Computed values

crystal	symmetry	system	functional	remark	highest phonon wavenumber at q = 0 (without LO–TO splitting) [cm^-1]	measured
NaCl-type NaBr	-	+1% uniaxial strain along [001]	SevenNet-0 (machine-learned potential)	without LO-TO splitting	122	NaBr (Fm-3m): highest zone-centre phonon = 135 cm⁻¹ (film, far-infrared transmission)
B2 TaRu	-	-	PET-MAD-S 1.6 (machine-learned potential)	without LO-TO splitting	168	-
tetragonal SrC2	#139	+1.5% uniaxial strain along [110]	PET-OMAD-S (machine-learned potential)	without LO-TO splitting	1856	unstrained SrC2 (I4/mmm): highest zone-centre phonon = 1850 cm⁻¹ (powder)
rock-salt TiC	#225	+2% uniaxial strain along [001]	GFN1-xTB (tight binding)	without LO-TO splitting	397	-